Calculated properties

formula, space group, case, theory, cell volume per atom [A^3/atom], observed
cubic Co8Al16O, F-43m, no spin, DFT (r2SCAN), 13.0, -
triclinic Fe5(PO4)4, P-1, -, DFT (r2SCAN), 11.5, -
V6NiSi, Pm-3, -, DFT (r2SCAN), 12.7, -
tetragonal Ba3Y2O6, I4/mmm, -, DFT (r2SCAN), 18.7, -
monoclinic Cd2Ge2Sb3P, C2, -, r²SCAN+rVV10, 28.6, -
rhombohedral Rb2Sr(SeO3)2, R-3m, -, r²SCAN+rVV10, 24.5, -
tetragonal Co2B, I4/mcm, -, r²SCAN+rVV10, 8.5, volume 8.85 Å³/atom (diffraction)
tetragonal DyIr2Si2, I4/mmm, -, DFT (r2SCAN), 16.3, -
rhombohedral Y2MgO, R-3m, -, DFT (r2SCAN), 21.4, -
HoTaO4, P2/c, -, r²SCAN+rVV10, 12.0, -
monoclinic CsHgHF6, Cm, -, DFT (r2SCAN), 16.4, -
orthorhombic AgSc7Hf16N16, Fmmm, -, DFT (PBEsol), 13.8, -